Simulation summary

compound, symmetry, theory, result, lab value
Be2CoGeTi, I4/mmm, DFT (r2SCAN), density 5.71 g/cm³; energy above competing phases 67 meV/atom; cohesive energy 4.52 eV/atom; states at Fermi level 0.25 per eV per atom, -
EuFe2Si2, I4/mmm, DFT (r2SCAN), net magnetic moment 2.25 μB/atom, -
CsCrCl3, C2/c, DFT (PBE), volume 30.2 Å³/atom, CsCrCl3 (P63mc): volume = 28.38 Å³/atom (diffraction)
NpSi2, I41/amd, DFT (r2SCAN), volume 19.0 Å³/atom, -